Simulation summary

* PbSi₃Ge₄ (#115): PBE DOS within ~0.4 eV of E_F 0.107 states/eV per atom
* ordered GaP₀.₈As₀.₂(010) surface (#8), slab thickness = 7.9 Å: PBE average nearest-neighbor distance ⟨d_NN⟩ 2.370 Å, film thickness t from the outermost nuclear positions 6.572 Å, shortest interatomic distance 2.346 Å
* MoTeSe, sheet: PBEsol average nearest-neighbor distance ⟨d_NN⟩ 2.593 Å, geometric thickness (center to center of the outermost atoms) 3.708 Å, unit-cell parameter a 3.232 Å, b lattice parameter 6.275 Å, mean interatomic distance between tellurium and its 3 nearest neighbouring atoms 2.814 Å, mean interatomic distance between selenium and its 3 nearest neighbouring atoms 2.495 Å
* Si₂CGe (#156): PBEsol volume per atom 15.0 Å^3/atom
* inverse perovskite LiSrH3 (Pm-3m): WC calculated largest spacing between adjacent energy levels near the Fermi level 1.664 eV, calculated energy of the lowest unoccupied state relative to the highest occupied state 1.664 eV
* fluorite-type NiSi₂: LDA (VWN) DOS within ~0.2 eV of E_F 0.303 states/eV per atom, mean Fermi speed 6.956 10⁵ m/s
* KLaHfTiO₆ (#216): PBE+U volume per atom 13.2 Å^3/atom
* CdMnBrCl3, sheet: PBEsol (remark: doubtful) ionization potential (IP) 6.27 eV
* KNbO3 (Pm-3m): PBE0@PBE calculated bandgap energy 4.09 eV
* MoSTe (#160): SevenNet-l3i5+D3(BJ) (machine-learned potential) formation energy from the elements -0.57 eV atom⁻¹
* beta-Ag2Te (P21/c), neutral Ag vacancy (10-fold site), 24-atom cell, Te-rich: r²SCAN defect formation enthalpy ΔH_f 0.24 eV
* GaP: r²SCAN volume per atom 20.6 Å^3/atom [expt.: volume 20.24 Å³/atom (diffraction)]
* Remeika phase Ca₃Rh₄Sn₁₃, Al replacing Sn (AlSn) (12-fold site), 1 out of 26: r²SCAN energy of substitution 0.32 eV
* TiTaRu₂ (#123), neutral Ti-on-Ta antisite (TiTa), supercell size: 32 atoms: PBEsol average outward displacement of the defect's nearest neighbors -0.015 Å, maximum atomic displacement in the host lattice 0.044 Å
* PtCoO2 (R-3m), neutral O vacancy, 28-atom cell: PBEsol average outward displacement of the defect's nearest neighbors -0.094 Å, maximum atomic displacement in the host lattice 0.165 Å
* sinoite (Si₂N₂O), neutral Si vacancy (VSi), supercell size: 30 atoms: PBEsol net spin magnetic moment per cell 4 μB, maximum spin magnetic moment on a single atom 0.603 μB
* W₂AlN (#194): PET-MAD-S 1.6 (machine-learned potential) formation energy from the elements -0.14 eV atom⁻¹
* Mg₂AuAgZn₂ (#187): rev-vdW-DF2 DOS within ~0.4 eV of E_F 0.262 states/eV per atom
* wolframite-type ScTaO₄(010) surface, slab thickness = 11.3 Å: PBEsol electron affinity (EA) 3.02 eV
* ordered Ge₀.₅SiSn₀.₅C(100) surface (#119), slab thickness = 3.5 Å: r²SCAN ionization potential (IP) 4.08 eV
* TiVO4 (Cmmm), (100) surface, 9.8 Å film: PBE average nearest-neighbor distance ⟨d_NN⟩ 1.873 Å, film thickness t from the outermost nuclear positions 8.993 Å, shortest interatomic distance 1.790 Å
* NbAs (#109): r²SCAN (remark: doubtful: it includes the strain energy of another functional's geometry) formation energy from the elements -0.80 eV atom⁻¹
* W2MoS6 (P1), Ta substituting for Mo, 1 in 4: PBE+D3(BJ) unit-cell parameter a 3.174 Å, b lattice parameter 6.225 Å, unit-cell parameter c 8.404 Å, average distance from the impurity site to the 6 nearest atoms 2.439 Å, relative change in mean atomic volume -0.148 %
* SnSi2Ge3 (I-4m2), (100) surface, 6.1 Å film, hydrogen-capped: HSE06@PBE electron affinity (EA) 3.18 eV
* TiGeSb (P4/nmm), neutral Sb vacancy, 24-atom cell: PBEsol DOS within ~0.4 eV of E_F 0.595 states/eV per atom
* ordered TiGe₀.₅Si₁.₅(001) surface (#13), slab thickness = 8.6 Å: PBE (remark: doubtful: it includes the strain energy of another functional's geometry) surface energy γ 1.73 J/m2
* GeHf₃O₈ (#5), neutral O vacancy (VO) (site 4 of 4), 24-atom cell, μ_i = μ_i(pure element): PBE (remark: doubtful) defect formation enthalpy ΔH_f 4.22 eV
* NbW₂Mo (#47): PBE DOS within ~0.4 eV of E_F 0.465 states/eV per atom
* ordered In₀.₇₅Ga₀.₂₅Sb (#8): PBE (remark: doubtful) Θ_D (elastic) 183.7 K
* Y₂GeSiO₇ (#8), N replacing O (NO) (site 1 of 5), 1 out of 21: PBE unit-cell parameter a 7.019 Å, b lattice parameter 9.167 Å, unit-cell parameter c 4.894 Å, mean dopant–nearest-neighbour distance 1.818 Å, relative change in mean atomic volume 0.625 %
* NiAs-type CrTe(101̄0) surface (#194), slab thickness = 7.0 Å: PBEsol net magnetic moment μ 1.83 μ_B/atom
* ordered Al₀.₅Ga₀.₅As₀.₂₅P₀.₂₅Sb₀.₅ (#6), neutral Al-on-Sb antisite (AlSb) (site 2 of 2), supercell size: 32 atoms: PBE (remark: doubtful) net spin magnetic moment per cell 0.274 μB, maximum spin magnetic moment on a single atom 0.018 μB